First-principles data

Q: What does hybrid DFT (HSE06) give for CdSrICl3 (R3m)?
A: The computed electronic band gap is 2.80 eV.

Task: estimate the PBE0 result for cubic TiSiO4 (F-43m, no. 216) (biaxially strained by +3% in the (001) plane, cell otherwise fixed).
Answer: computed electronic band gap 6.08 eV

Task: estimate the hybrid DFT (HSE06) result for AuSnAs (C2).
Answer: computed electronic band gap 0.26 eV

Q: What does DD-r2SCANH give for CuCrO2 (Cmcm) (at 3 GPa)?
A: The computed electronic band gap is 2.87 eV.
In the lab, CuCrO2 (R-3m) at ambient pressure shows a band gap of 3.2 eV.

Task: estimate the DFT-PBEsol result for Sr2NiCu (R3m) (on the lattice of Sr2AuCu).
Answer: computed electronic band gap 0.00 eV

Task: estimate the hybrid DFT (HSE06) result for lithium niobate-type MgTiO3 (-0.5% uniaxial strain parallel to [0001]).
Answer: computed electronic band gap 5.04 eV
When unstrained MgTiO3 (geikielite, R-3) is measured, the band gap is 3.7 eV.

Q: What does hybrid DFT (HSE06) give for HfTi2SiO8 (Cmm2) (at 4.5 GPa)?
A: The computed electronic band gap is 3.43 eV.

Task: estimate the MS0 result for cubic TiIrCuGa (F-43m, no. 216).
Answer: computed electronic band gap 0.00 eV

Task: estimate the TPSSh result for Y4InGaN6 (P2/m).
Answer: computed electronic band gap 1.78 eV

Q: What does hybrid DFT (HSE06) give for cubic SrCd3O4 (Pm-3m, no. 221) (fixed Cd3HgO4 cell)?
A: The computed electronic band gap is 1.14 eV.

Q: What does HLE17 give for orthorhombic InTaO4 (Cmmm, no. 65)?
A: The computed electronic band gap is 2.66 eV.

Q: What does DFT (LDA) give for BaAlGaSn2 (I-4m2) (on the lattice of BaMgGaSn2)?
A: The computed electronic band gap is 0.00 eV.

Task: estimate the HISS result for vacancy-ordered double perovskite Rb2SnCl6.
Answer: computed electronic band gap 4.54 eV
As measured, it has an optical gap of 4.42 eV (powder, diffuse reflectance).

Task: estimate the DFT-PBEsol result for Lu2TaNbSe8 (C2).
Answer: computed electronic band gap 0.00 eV

Task: estimate the DD-r2SCANH result for Hf4PdPt3Ge4 (P-43m) (on the lattice of Ti4PdPt3Ge4).
Answer: computed electronic band gap 1.42 eV

Task: estimate the hybrid DFT (HSE06) result for rhombohedral Mg2NiAg3 (R-3m, no. 166).
Answer: computed electronic band gap 0.00 eV

Task: estimate the evGW@r2SCAN result for Ga2AlInP4 (Cm).
Answer: computed electronic band gap 1.31 eV

Task: estimate the hybrid DFT (HSE06) result for YMgRh2Ge2 (P-3m1).
Answer: computed electronic band gap 0.00 eV

Task: estimate the MS2 result for rhombohedral PbSi3CGe3 (R3m, no. 160).
Answer: computed electronic band gap 0.00 eV

Task: estimate the r2SCAN+D3(BJ)-ATM result for triclinic Y3CuO6 (P-1, no. 2).
Answer: computed electronic band gap 1.15 eV

Task: estimate the SCAN+rVV10 result for Pd5Si (R32).
Answer: computed electronic band gap 0.00 eV

Task: estimate the DFT (LDA) result for rhombohedral AuSbSe2 (R-3m, no. 166).
Answer: computed electronic band gap 0.00 eV

Q: What does DD-RSH-CAM give for orthorhombic Cs3RbBr4 (Cmmm, no. 65) (+3% uniaxial strain parallel to [001])?
A: The computed electronic band gap is 7.55 eV.

Q: What does r2SCAN+SOC give for RbAg2YCl6 (R-3)?
A: The computed electronic band gap is 3.72 eV.